At the r²SCAN+rVV10 level, KAtCl4 in I4/mcm shows a volume of 31.6 Å³ per atom. At the DFT (r2SCAN) level, Y3ScRu4 in P4/mmm shows a calculated band gap of 0.00 eV. At the hybrid DFT (HSE06) level, LiMgScBr6 in P-31c shows a calculated band gap of 4.28 eV. According to DFT (r2SCAN), NiPd2As4 in C2/m has an energy of formation of -0.26 eV per atom. Measurements on Co (Fm-3m) find a volume of 11.13 Å³/atom (291 K, diffraction). According to DFT (r2SCAN), bcc Co has a volume of 11.0 Å³ per atom. At the DFT (r2SCAN) level, Ca3MgAl in Pm-3m shows an electrons per atom (filled shells, Al 3p) of 3.6 and a band centre from the Fermi level (filled shells, Al 3p) of -1.09 eV. At the r²SCAN+rVV10 level, Cs2CuPS4 in Fddd shows an electron mass (along b) of 0.73 m_e, an electron mass (along c) of 0.83 m_e and an electron mass (along a) of 0.99 m_e. According to DFT (r2SCAN), Sr2Cu3InSn4 in P-4m2 has an elastic constant (C11) of 90.7 GPa, an elastic constant (C12) of 36.1 GPa, an elastic constant (C13) of 48.0 GPa, an elastic constant (C33) of 102 GPa, an elastic constant (C44) of 24.5 GPa and an elastic constant (C66) of 32.1 GPa. According to r²SCAN+rVV10, CuSn2TeS3 in R-3m has an energy of formation of -0.37 eV per atom. According to DFT (r2SCAN), Sr2RhH7 in C2/c has a nearest neighbours (Rh–H) of 1.64 Å and a nearest neighbours (Sr–H) of 2.45 Å. According to DFT (r2SCAN), Gd5Ir2 in C2/c has an elastic constant (C46) of 0.5 GPa. According to DFT (r2SCAN), MnPd3Pt2 in Cmmm has a states at Fermi level with spin-orbit coupling of 0.92 per eV per atom. At the DFT (r2SCAN) level, Sc2MgMo in Pmmm shows a unscreened plasma energy of free electrons of 3.77 eV, a least unscreened plasma energy over polarisations of 3.35 eV, a lowest plasmon of 12.46 eV, a sunlight absorbed by an opaque piece of 41 %, a daylight through a 10 nm film of 26 % and a width of hyperbolic range of 0.00 eV. According to DFT (r2SCAN), Ti8Sn2Sb in C2/m has a mean Bader basin volume (Ti) of 14.8 Å³, a mean Bader basin volume (Sn) of 27.7 Å³ and a mean Bader basin volume (Sb) of 27.7 Å³. At the DFT (r2SCAN) level, Hf2NbFe8Al in R3m shows a plasma frequency of 3.00 eV, a rms Fermi velocity of 2.94 ×10⁵ m/s, a resistivity times mean free path of 17.0 ×10⁻¹⁶ Ω m², a lowest plasma frequency of 2.95 eV, a highest plasma frequency of 3.11 eV and a resistivity times mean free path along best axis of 17.0 ×10⁻¹⁶ Ω m². According to r²SCAN+SOC, HfOS in P213 has a r2SCAN gap with the coupling of 3.18 eV. At the r²SCAN+rVV10 level, RbSe2Br6 in C2/c shows a mean Bader basin volume (Rb) of 28.8 Å³, a mean Bader basin volume (Se) of 25.2 Å³ and a mean Bader basin volume (Br) of 37.7 Å³. At the r²SCAN+rVV10 shifted to the HSE06 gap level, HoUSe4 in C2/m (remark: 4f levels left out) shows a calculated onset above band gap of 0.15 eV, an onset of direct absorption at 10 per μm of 2.28 eV, a direct absorption at 589 nm of 4.7 per μm and an efficiency of an ideal solar cell 0.5 μm thick by direct absorption of 23.6 %. According to DFT (r2SCAN), Ca2TiRh5Si2 in P4/mbm has a quadrupole coupling size (Ti) of 4.27 MHz, a highest NQR line (Ti) of 0.914 MHz, a field gradient Vzz (Si) of -0.40 ×10²¹ V/m² and a field gradient's asymmetry (Si) of 0.44. According to DFT (r2SCAN), Sc2Mo3O12 in Pbcn has a mean electron mass of 1.60 electron masses. According to r²SCAN+rVV10, Al2Se2S in C2/m has a hole density of states mass of 2.2 m_e, an effective density of valence states at 300 K of 8e+19 per cm³ and a distance to the next valence band of 0.24 eV. According to DFT (r2SCAN), La2Pd2In in Cmmm has an interband ε2 (3 eV) of 12 and an interband ε2 (5 eV) of 7.4. At the hybrid DFT (HSE06) level, CsPbRhCl6 in P312 shows a calculated band gap of 3.00 eV. According to DFT (r2SCAN), Ca3Ni4In2 in C2/m has a plasma frequency of 4.03 eV, a rms Fermi velocity of 4.34 ×10⁵ m/s, a resistivity times mean free path of 14.2 ×10⁻¹⁶ Ω m², a lowest plasma frequency of 2.63 eV, a highest plasma frequency of 5.20 eV and a resistivity times mean free path along best axis of 9.22 ×10⁻¹⁶ Ω m².